[optB86b-vdW] BaAg2SnS4 in I222: volume = 24.8 Å^3/atom [measured: volume = 24.78 Å³/atom (diffraction)]
[vdW-DF2] cyanospinel potassium tetracyanocadmate: volume = 25.0 Å^3/atom [measured: volume = 24.06 Å³/atom (diffraction)]
[DFT (r2SCAN)] LiEuPSe4 in Ama2: volume = 25.7 Å^3/atom
[LAK] rocksalt rubidium hydride in Fm-3m: volume = 26.4 Å^3/atom [measured: volume = 27.50 Å³/atom (diffraction)]
[DFT (r2SCAN)] chalcopyrite cadmium germanium phosphide in I-42d: volume = 22.4 Å^3/atom [measured: volume = 22.15 Å³/atom (diffraction)]
[r2SCAN0] witherite (BaCO3) in Pnma: volume = 15.1 Å^3/atom [measured: volume = 15.23 Å³/atom (298 K, diffraction)]
[HSEsol] manganese(II) bromide (MnBr2) in P-3m1: volume = 27.9 Å^3/atom
[PBE+U] calcite-type VBO3 in R-3c: volume = 9.3 Å^3/atom [measured: volume = 8.64 Å³/atom (diffraction)]